[PBEsol] MgF2 (space group Pa-3): volume = 10.0 Å³/atom; vs lab value: MgF2 (P42/mnm): volume 10.88 Å³/atom (diffraction)
[PET-MAD-S 1.6+D3(BJ) (machine-learned potential)] LaScSi2O7 (space group C2), +1.6% biaxial strain in the (010) plane: volume = 12.8 Å³/atom
[PBE] ZrTi5N6 (space group C2/m), biaxial ε_∥ = +2%, (001) plane: volume = 10.3 Å³/atom
[GFN1-xTB (tight binding)] Al4P2AsBi (space group Pmm2), at 1.5 GPa: volume = 24.1 Å³/atom
[PBEsol] KGaGeO4 (space group P63): volume = 15.8 Å³/atom
[CHGNet 0.3.0 (machine-learned potential)] cubic GeTe (space group Fm-3m): volume = 27.2 Å³/atom; vs lab value: volume 27.16 Å³/atom (diffraction)
[PBE] Sc3Ti2N3O4 (space group I-4m2), at 8 GPa: volume = 11.1 Å³/atom
[MACE-MPA-0 (machine-learned potential)] AlB4N4P (space group R3m), biaxial ε_∥ = +0.75%, (0001) plane: volume = 8.0 Å³/atom
[PET-OMat-S (machine-learned potential)] Co9Cu (space group Amm2): volume = 10.9 Å³/atom
[CHGNet 0.3.0 (machine-learned potential)] Li2TaNbO6 (space group R3), biaxial ε_∥ = +1%, (0001) plane: volume = 11.2 Å³/atom
[r2SCAN] Hf4Si3Ge (space group P2/m): volume = 17.9 Å³/atom
[PBEsol] Li4GeCO6 (space group C2), at 8 GPa: volume = 8.8 Å³/atom
[vdW-DF-C09] PbZrBr6 (space group P312): volume = 32.9 Å³/atom
[PBEsol] ordered AlP0.8As0.2 (space group I-4), biaxial ε_∥ = -1%, (001) plane: volume = 20.7 Å³/atom
[PBEsol] FeTi2S4 (space group C2/m), biaxial ε_∥ = +3%, (001) plane: volume = 15.3 Å³/atom
[PET-MAD-S 1.6 (machine-learned potential)] AuCu3-type ThSn3, biaxial ε_∥ = -2%, (001) plane: volume = 25.8 Å³/atom; vs lab value: unstrained ThSn3 (Pm-3m): volume 26.31 Å³/atom (diffraction)
[PBEsol] cubic magnesium silicide: volume = 21.1 Å³/atom; vs lab value: volume 21.22 Å³/atom (diffraction)
[r2SCAN] CsCl-type CsH (space group Pm-3m): volume = 27.8 Å³/atom; vs lab value: CsH (Fm-3m): volume 32.40 Å³/atom (diffraction)
[PET-MAD-S 1.6 (machine-learned potential)] sodium yttrium fluoride (NaYF4) (space group R-3m), +0.5% [0001] uniaxial strain: volume = 13.9 Å³/atom
[PBE] TaW2Mo2 (space group Cm): volume = 16.3 Å³/atom
[rev-vdW-DF2] beryllium (Be) (space group P63/mmc): volume = 7.9 Å³/atom; vs lab value: volume 8.11 Å³/atom (diffraction)
[PET-OMat-S+D3(BJ) (machine-learned potential)] YCuSe2 (space group P21/c), biaxial ε_∥ = +1.5%, (100) plane: volume = 20.5 Å³/atom
[CHGNet 0.3.0 (machine-learned potential)] AlTaO4 (space group I41md): volume = 10.6 Å³/atom; vs lab value: AlTaO4 (C2/m): volume 11.73 Å³/atom (diffraction)
[PBEsol] Zr5CN4 (space group C2/m), +1% biaxial strain in the (100) plane: volume = 12.2 Å³/atom